Simulation summary

Formula, Symmetry, Functional, ΔEf [eV atom⁻¹], measured
Gd₃Pd₆Ga₂, Im3̄m, DFT (r2SCAN), -0.8, -
příbramite (CuSbSe₂), Pnma, DFT (r2SCAN), -0.3, "formation enthalpy -98.49 kJ/mol (powder, 298 K, EMF)"
Cs₂K₅Au₃, Cmc2₁, DFT (r2SCAN), -0.2, -
Y₄N₂Te₂S, C2/m, DFT (r2SCAN), -2.0, -
LaScAu, P4/nmm, r²SCAN+rVV10, -0.7, -
LiAg₇(P₂O₇)₄, C2, DFT (r2SCAN), -1.6, -
Rb₂Hg₃Se₄, Ibam, r²SCAN+rVV10, -0.7, -
ordered Tl₃Te₁.₅S₀.₅, P2₁/c, DFT (r2SCAN), -0.3, -
AgCuAl₂S₄, I4̄, hybrid DFT (HSE06), -0.9, -
Mg2InPN4, Pmn21, hybrid DFT (HSE06), -0.7, -
CaMgPd, Pnma, r²SCAN+rVV10, -0.6, -
Sr2Fe2O7, Fd-3m, DFT (r2SCAN), -1.8, -
AgSi₂₉N₄₀, P1, DFT (r2SCAN), -1.1, -
Sc₁₇Ru₉Hg₉, P4mm, MS2, -0.5, -
LiH5C3O4, P21/c, r²SCAN+rVV10, -1.0, -
Ba₂SmNbO₆, Fm3̄m, DFT (r2SCAN), -3.3, -